Relaxed structures from a DFT study of ZnTe (F-43m) with As on 6.25% of the Te sites (1.1×10²¹ cm⁻³); periodic array of neutral dopants, at the undoped r2SCAN+rVV10 lattice

They can include metastable forms, forms that only their symmetry keeps from distorting, and reference structures, such as a clean host or a free molecule. Many lattices were held, and may come from another functional.

A doped cell (Zn16AsTe15), relaxed in r2SCAN on the undoped crystal's lattice:
{"group": "I-43m", "cell": {"a": 12.163}, "sites": [["As", "2a", 0, 0, 0], ["Te", "6b", 0, 0, 0.5], ["Te", "24g", 0.0011, 0.2481, 0.7519], ["Zn", "8c", 0.1143, 0.1143, 0.8857], ["Zn", "24g", 0.1257, 0.3741, 0.6259]]}
